First-principles data

SrTiO3 (P4mm, No. 99) by DFT-PBEsol => V/N 11.8 A^3/atom; vs experiment: SrTiO3 (Pm-3m): volume 11.85 Å³/atom (diffraction)
Ge2Si5C5 (Cm, No. 8) by GFN1-xTB (tight binding) => V/N 16.3 A^3/atom
TaSnSi8C10 (Pm, No. 6) by DFT-PBE => V/N 11.4 A^3/atom
HfSSe (Cm, No. 8) by MACE-MPA-0+D3(BJ) (machine-learned potential) => V/N 22.7 A^3/atom
V3SnO8 (Immm, No. 71) by AM05 => V/N 10.4 A^3/atom
Ta2MoCo9 (R-3m, No. 166) by DFT-PBEsol => V/N 11.4 A^3/atom
La3YO6 (R-3) by DFT-PBE => V/N 17.7 A^3/atom
ordered In0.5Ga0.5P0.5As0.5 (I2_12_12_1, No. 24) by PBE+D4 => V/N 24.0 A^3/atom
ordered In0.2Ga0.6Al0.2As (Cm, No. 8) by DFT-PBE => V/N 24.9 A^3/atom
Pd2GeSi (Pmc21) by PET-OMat-S (machine-learned potential) => V/N 15.9 A^3/atom
WCrP2 (P3m1, No. 156) by PET-OMat-S (machine-learned potential) => V/N 13.6 A^3/atom
ordered NiGe0.5Si0.5 (Pmc2_1, No. 26) by PET-OMat-S (machine-learned potential) => V/N 12.9 A^3/atom
Cs2PtCl5F (I4mm, No. 107) by DFT-r2SCAN => V/N 29.6 A^3/atom
Sn2SSe3 (C2/m) by PBE+D3(BJ) => V/N 24.8 A^3/atom
Ti (Fm-3m) by DFT-r2SCAN => V/N 17.3 A^3/atom; vs experiment: Ti (P63/mmc): volume 17.66 Å³/atom (diffraction)
SnGe2N4 (P2_1/m, No. 11) by DFT-PBEsol => V/N 13.7 A^3/atom
GeSb2Se2Te2 (R-3m, No. 166) by DFT (LDA) => V/N 26.1 A^3/atom
CdGeP2 (R3m, No. 160) by DFT-PBEsol => V/N 22.8 A^3/atom; vs experiment: CdGeP2 (I-42d): volume 22.15 Å³/atom (diffraction)
bcc Au by PW91 => V/N 18.2 A^3/atom; vs experiment: Au (Fm-3m): volume 16.96 Å³/atom (diffraction)
PbCd5S5Te (Cm, No. 8) by PET-OMat-S+D3(BJ) (machine-learned potential) => V/N 27.5 A^3/atom
CuPt-ordered In0.5Ga0.5Sb (R3m, No. 160) by PET-OMat-S (machine-learned potential) => V/N 33.3 A^3/atom
Ge2HfSi3N8 (Pm) by DFT-PBEsol => V/N 12.1 A^3/atom
ordered NaBr0.25Cl0.75 (Pm-3m, No. 221) by DFT-PBEsol => V/N 22.9 A^3/atom
Al3Cu (Pm-3m, No. 221) by DFT-PBEsol => V/N 14.8 A^3/atom